First-principles data

orthorhombic Al2InScN4 [#39] | TPSS | m_h* (harmonic average over directions) 1.218 m_e
L12 Pd3La | PBE | V/N 19.2 A^3/atom [measured: volume = 18.89 Å³/atom (diffraction)]
monoclinic PdPt3Ge4 [#6], +1% uniaxial strain along [010] | r2SCAN | longest center-to-vertex distance in the Pd coordination polyhedron 3.009 angstrom | average Poisson strain -0.337 %
trigonal Nb2Ca4O9 [#164] | r2SCAN | computed bandgap energy 3.53 eV